Calculated properties

Q: What does hybrid DFT (HSE06) give for Ti (titanium) (P6/mmm) (ε_[0001] = -1.5%, uniaxial) (remark: without LO-TO splitting)?
A: The ω_max(Γ) is 256 cm⁻¹.

Task: estimate the optB88-vdW result for NiF3 (nickel trifluoride) (Pm-3m) (using the TiF3 cell parameters) (remark: without LO-TO splitting).
Answer: ω_max(Γ) 396 cm⁻¹

Task: estimate the EAM (force field) result for Ag2Au (C2/m) (biaxially strained by -2.25% in the (001) plane) (remark: without LO-TO splitting).
Answer: ω_max(Γ) 177 cm⁻¹

Q: What does rev-vdW-DF2 give for ScPdSn (F-43m) (remark: without LO-TO splitting)?
A: The ω_max(Γ) is 207 cm⁻¹.

Q: What does PET-MAD-S 1.6 (machine-learned potential) give for Mo6N (P-31m) (remark: without LO-TO splitting)?
A: The ω_max(Γ) is 571 cm⁻¹.

Task: estimate the optB88-vdW result for CsH2I (Pmmn) (remark: without LO-TO splitting).
Answer: ω_max(Γ) 4260 cm⁻¹

Q: What does DFT-PBEsol give for SrV2O6 (strontium metavanadate) (C2/m) (remark: without LO-TO splitting)?
A: The ω_max(Γ) is 906 cm⁻¹.

Q: What does r²SCAN+D3(BJ)-ATM give for Ga2O3 (R-3) (remark: without LO-TO splitting)?
A: The ω_max(Γ) is 696 cm⁻¹.
In the lab, Ga2O3 (β, C2/m) shows a highest zone-centre phonon of 766.7 cm⁻¹ (298 K, Ag(10), highest Raman-active mode).

Q: What does DFT-PBEsol give for GaB2N2P (I-4m2) (under 6 GPa pressure) (remark: without LO-TO splitting)?
A: The ω_max(Γ) is 949 cm⁻¹.

Q: What does DFT-PBEsol give for Rb4HCl2Br (P2/m) (using the Cs4HCl2Br cell parameters) (remark: without LO-TO splitting)?
A: The ω_max(Γ) is 337 cm⁻¹.

Q: What does optB88-vdW give for W2Se3Te (P3m1) (biaxially strained by -3% in the (0001) plane) (remark: without LO-TO splitting)?
A: The ω_max(Γ) is 298 cm⁻¹.

Q: What does DFT-PBEsol give for RbAlGeBr6 (P312) (remark: without LO-TO splitting)?
A: The ω_max(Γ) is 297 cm⁻¹.

Q: What does DFT-PBEsol give for Fe2YLaGe2Si4 (Amm2) (using the LaYRu2Ge2Si4 cell parameters) (remark: without LO-TO splitting)?
A: The ω_max(Γ) is 389 cm⁻¹.

Task: estimate the DFT-PBEsol result for Cd2Ge2AsP3 (C2) (+2% uniaxial strain along [100]) (remark: without LO-TO splitting).
Answer: ω_max(Γ) 361 cm⁻¹

Q: What does DFT (r2SCAN) give for Li4Cs2Br5Cl (I-42m) (remark: without LO-TO splitting)?
A: The ω_max(Γ) is 375 cm⁻¹.

Task: estimate the DFT (LDA) result for γ-Ge3N4 (Fd-3m) (+2% uniaxial strain along [001]) (remark: without LO-TO splitting).
Answer: ω_max(Γ) 850 cm⁻¹
Experimentally, unstrained Ge3N4 (Fd-3m) has a highest zone-centre phonon of 856 cm⁻¹ (powder, Raman spectroscopy).